DFT results

intermetallic Au8Ga3Sn2(100) (C2/m), t_film = 20.0 Å | r²SCAN | theoretical Eg 0.0 eV
La4SSbSe2(110) (Imma), t_film = 15.2 Å | HSE | theoretical Eg 0.0 eV
SrCuZnGe2 (strontium copper zinc germanide) (P4/nmm) | r²SCAN | theoretical Eg 0.0 eV
intermetallic CoPtCu(110) (P4mm), t_film = 3.8 Å | PBEsol+DMFT | theoretical Eg 0.0 eV
intermetallic Be2Hf(11-20) (P6/mmm), t_film = 15.1 Å | optB86b-vdW | theoretical Eg 0.0 eV
intermetallic Sr5MgIn4(110) (P4/mmm), t_film = 8.6 Å | HSE | theoretical Eg 0.0 eV
BaBi2O4 (barium bismuth oxide) (C2/m), isolated sheet, 1 layer thick | r²SCAN+D3(BJ) | theoretical Eg 3.7 eV
intermetallic NbRh4Al5(110) (P4/mmm), t_film = 6.3 Å | HISS | theoretical Eg 0.0 eV
MgV2Cl6 (magnesium vanadium chloride) (C2/m), isolated sheet, 2L | HSE06+D3(BJ) (remark: not the ground state) | theoretical Eg 4.1 eV
BeP2 (beryllium phosphide) (P21/c), (001) surface plane, t_film = 6.9 Å | HLE17 | theoretical Eg 1.9 eV
IrInO4 (iridium indium oxide) (I41md), (110) surface plane, t_film = 9.3 Å | TM (remark: doubtful: the gap is so narrow that the bands may be crossed or inverted) | theoretical Eg 0.0 eV
ilmenite-type CaO3Sn | HSE | theoretical Eg 4.8 eV [lab value: band gap 4.4 eV (powder, optical absorption)]
intermetallic Y3RhIn2Al3(10-10) (P-62m), t_film = 6.2 Å | HSE | theoretical Eg 0.0 eV
Pd3Te2, (010) film, about 11 Å thick, with Se for the outermost Te | HSE03 | theoretical Eg 0.0 eV
FH3K2Mg(001) (Immm), t_film = 13.3 Å | HSE | theoretical Eg 3.7 eV
Tl2ZnSnSe4 (thallium zinc tin selenide) (I-42m), (100) surface plane, t_film = 4.0 Å | GGA-PBEsol | theoretical Eg 1.1 eV